Computed values

1. Mn2FeIr(101) surface (space group P4/mmm, no. 123): r²SCAN specific surface energy 2.36 J/m^2
2. Cs2HgS2 (space group Pbam, no. 55): r2SCAN+rVV10 ρ 4.86 g/cm³, decomposition energy ΔEd (compound minus competing phases) -57 meV per atom, cohesive energy (E_coh) 2.74 eV atom⁻¹
3. InSnSiN3 (space group Pmn2_1, no. 31): r2SCAN+rVV10 total magnetic moment per atom 0.00 μB/atom
4. Na4CaTeI4 (space group I4/mmm, no. 139): HSE06 computed minimum direct energy gap 3.34 eV, computed band-gap energy (incl. SOC) 3.06 eV
5. Ni4Pd4Ag (space group I4/mmm, no. 139): r²SCAN (remark: the magnetic order is undecided) total magnetic moment per atom 0.45 μB/atom
6. NaCuMn3Se4 (space group P-43m, no. 215): r²SCAN stabilisation energy of the lowest-energy order found (collinear or non-collinear) with respect to the candidate's own magnetic order 10.7 meV per magnetic atom, non-collinear energy gain ΔE at fixed cell and atomic positions 10.5 meV per magnetic atom, spin-spin angle θij of the nearest noncollinear pair 120 °, E(lowest collinear) − E(noncollinear) 9.9 meV per magnetic atom, stabilisation energy of non-coplanar magnetic order with respect to the lowest-energy planar or collinear order 0.0 meV per magnetic atom, energy gain of the most stable spin configuration, collinear or otherwise, over ferromagnetic alignment 102 meV per magnetic atom
7. ZnNbF6 (space group P2_1/c, no. 14): r²SCAN computed minimum direct energy gap 2.94 eV
8. Sr2InF7 (space group Pnma, no. 62): r²SCAN average volume per atom 14.0 Å³/atom; vs measured: Sr2InF7 (P21/c): volume 13.81 Å³/atom (diffraction)
9. AlPS4 (space group P-42c), (001) surface: r2SCAN+rVV10 specific surface energy 0.14 J/m^2
10. AlWO4 (space group P-1, no. 2): r2SCAN+U total magnetic moment per atom 0.00 μB/atom
11. Sc2WN4 (space group Pbam, no. 55): r²SCAN total magnetic moment per atom 0.00 μB/atom
12. TiNbAs (space group Pnma, no. 62): r²SCAN formation enthalpy -0.81 eV atom⁻¹
13. CoNiB (space group Pnma, no. 62): r²SCAN average volume per atom 8.7 Å³/atom
14. CuGa2PS2 (space group I-4m2), light: 638, lifetime: 1, gap: HSE06, bands: semilocal: a photovoltaic cell's simulation (drift-diffusion, with HSE06's gap and AMSET on r2SCAN's bands) optical-to-electrical conversion efficiency under 638 nm laser irradiation 46.8 %, open-circuit voltage (VOC) at a laser wavelength of 638 nm 1.15 V, short-circuit current density Jsc normalized to laser irradiance at 638 nm 498 mA/W, FF (laser, λ = 638 nm) 82 %
15. CdI2Cl3 (space group P-1), (011) surface: r2SCAN+rVV10 specific surface energy 0.19 J/m^2
16. CaTaCu2As3 (space group P222_1, no. 17): r²SCAN formation enthalpy -0.51 eV atom⁻¹
17. Nb2VSe8S (space group P2_1/m, no. 11): r2SCAN+rVV10 largest site-resolved magnetic moment 1.15 Bohr magnetons, μ_0M_s 0.00 T, absolute value of the spin polarization at EF 0.00 %, energy advantage of parallel spin alignment over the best alternative arrangement -16.1 meV per magnetic atom
18. Zr2Nb4Mn7(11-23) surface (space group R-3m, no. 166): r²SCAN specific surface energy 2.19 J/m^2
19. Pr2B4O8ICl (space group P-1, no. 2): r2SCAN+rVV10 decomposition energy ΔEd (compound minus competing phases) 22 meV per atom
20. spinel Y2MgS4 (space group Fd-3m, no. 227): r²SCAN total magnetic moment per atom 0.00 μB/atom
21. zircon-type HoCrO4, double counting: following, kelvin: 600: PBEsol+DMFT at 600 K, paramagnetic (remark: 4f levels left out; 4f moments left out) computed energy gap of the paramagnetic state from dynamical mean-field theory 0.0 eV, mass renormalisation factor within DMFT 2.00, DMFT-calculated electronic heat capacity coefficient per f.u. 45.8 mJ/(mol K²), largest persistent on-site moment along one axis in the paramagnetic DMFT solution 0.90 Bohr magnetons, maximum DMFT instantaneous local moment √⟨m_z²⟩ 1.79 Bohr magnetons
22. SrPbSb2O8 (space group P-1, no. 2): r²SCAN total magnetic moment per atom 0.00 μB/atom
23. ZrSe2 (space group Fd-3m, no. 227), non-spin-polarized: r2SCAN+rVV10 computed band-gap energy 0.24 eV; vs measured: ZrSe2 (P-3m1): band gap 1.2 eV
24. Mg2SnPBr3 (space group P-3m1, no. 164): r2SCAN+rVV10 average volume per atom 26.1 Å³/atom